Simulation summary

- TlRb$_{5}$O$_{4}$ in P2$_{1}$/m, #11: r2SCAN theoretical density 5.17 g/cm³, E$_{compound}$ − E$_{competing}$ phases 12 meV per atom, cohesive energy 2.91 eV/atom
- TaBO4 in I41/amd: PBEsol average volume per atom 8.8 A^3/atom [expt.: volume 8.82 Å³/atom (diffraction)]
- Au$_{4}$Pb$_{2}$SeS$_{3}$ in P2$_{1}$, #4: r2SCAN+rVV10 formation energy from the elements -0.28 eV/atom
- Mn$_{7}$CaO$_{12}$ in Im$\bar{3}$, #204: derived from a Pourbaix diagram (r2SCAN, with tabulated energies of ions and oxides) max. ΔG$_{pbx}$ per Mn atom (pH 14, 0.6 to 1.5 V) 1.01 eV
- PtLu$_{2}$Si in Amm2, #38: r2SCAN theoretical density 11.49 g/cm³, E$_{compound}$ − E$_{competing}$ phases 2 meV per atom, cohesive energy 5.86 eV/atom, total DOS at the Fermi energy 0.57 per eV per atom
- VO$_{2}$H$_{2}$ in P$\bar{3}$m1, #164: r2SCAN average volume per atom 8.2 A^3/atom
- Ca$_{4}$SmO(BO$_{3}$)$_{3}$ (calcium samarium oxyborate) in Cm, #8: PBE (remark: 4f levels left out) calculated direct gap E$_{g}$^dir 4.41 eV
- 4H-plumbous iodide: r2SCAN+rVV10 formation energy from the elements -0.73 eV/atom [expt.: PbI2 (trigonal, P-3m1): formation enthalpy -175.5 kJ/mol (298 K)]
- RuCrLaSrO$_{6}$ in P2$_{1}$, #4: r2SCAN formation energy from the elements -2.61 eV/atom
- BaIr2Zn in R-3m: r2SCAN (remark: the magnetic order is undecided) largest atomic magnetic moment 0.13 μB, μ_0M_s 0.04 T, unsigned degree of spin polarisation at E$_{F}$ 44 %, energy gain of the FM state over the most stable alternative spin configuration 1 meV per magnetic atom
- Mg$_{2}$SbSeI$_{5}$ in Cm, #8: rev-vdW-DF2 magnetic moment 0.00 μ_B/atom
- spinel MgSc2Se4 in Fd-3m: r2SCAN theoretical density 4.09 g/cm³, E$_{compound}$ − E$_{competing}$ phases -6 meV per atom, cohesive energy 4.67 eV/atom
- ScSI in Pmmn, #59: r2SCAN+D4 formation energy from the elements -1.89 eV/atom
- Ti$_{2}$FeO$_{4}$ in C2/c, #15: r2SCAN+U average volume per atom 11.4 A^3/atom
- IrRe$_{3}$Hf$_{2}$ in P6$_{3}$/mmc, #194: r2SCAN formation energy from the elements -0.53 eV/atom
- MgLa$_{2}$Sb$_{4}$ in P$\bar{4}$m2, #115, compare: elements: PBE volume per atom (PBE) 31.05 A^3/atom, formation energy (DFT-PBE) -0.829 eV/atom
- vacancy-ordered double perovskite cesium palladium(IV) bromide: HSEsol magnetic moment 0.00 μ_B/atom
- Li$_{3}$Zn$_{2}$H$_{13}$B$_{2}$ in C2, #5: PBE theoretical density 1.49 g/cm³, E$_{compound}$ − E$_{competing}$ phases 78 meV per atom, cohesive energy 2.62 eV/atom
- ReIrO$_{6}$ in R$\bar{3}$, #148: r2SCAN theoretical density 8.19 g/cm³, E$_{compound}$ − E$_{competing}$ phases 96 meV per atom, cohesive energy 5.15 eV/atom, total DOS at the Fermi energy 0.19 per eV per atom
- Gd2Ir3Pt in R-3m: r2SCAN formation energy from the elements -0.89 eV/atom
- Al$_{4}$ZnCoZr in P4/mmm, #123: r2SCAN formation energy from the elements -0.49 eV/atom
- ZnPd$_{2}$Mn in I4/mmm, #139: r2SCAN largest atomic magnetic moment 4.11 μB, μ_0M_s 0.00 T, unsigned degree of spin polarisation at E$_{F}$ 0.0 %, energy gain of the FM state over the most stable alternative spin configuration -70 meV per magnetic atom
- FeTiO3 in P-1: r2SCAN+U theoretical density 4.77 g/cm³ [expt.: FeTiO3 (ilmenite, R-3): density 4.788 g/cm³ (at STP)]
- Co$_{4}$P in P$\bar{4}$2$_{1}$c, #114: r2SCAN magnetic moment 1.24 μ_B/atom